Crystal & Symmetry & Functional & Cell volume per atom [Å^3/atom] & measured \\
\hline
CrV3O5F & P1 & r²SCAN+rVV10 & 10 & - \\
BaAgGe & R32 & r2SCAN & 28 & - \\
Nd3Cu3Sb4 (neodymium copper antimonide) & #220 & r²SCAN+rVV10 & 23 & - \\
Ba2ZnWO6 & Fm-3m & r²SCANh & 13 & volume 13.37 Å³/atom (diffraction) \\
Sr2MnReO6 (strontium manganese rhenium oxide) & #139 & r2SCAN & 12 & - \\
SrNi2(PO4)2·2H2O & #12 & r²SCAN+U & 10 & volume 9.52 Å³/atom (296 K, diffraction) \\
FeSnF5 (iron tin fluoride) & #4 & PBE & 18 & - \\
intermetallic Gd4W4Os11 & #166 & r2SCAN & 17 & - \\
TiC (titanium carbide) & #194 & r2SCAN & 10 & TiC (Fm-3m): volume 10.13 Å³/atom (diffraction) \\
TaCu3Se2S2 & #35 & PBE & 22 & - \\
Mn2Cl5 (manganese chloride) & #4 & r²SCAN+U+rVV10 & 23 & - \\
intermetallic VNi4Be & #129 & r2SCAN & 10 & - \\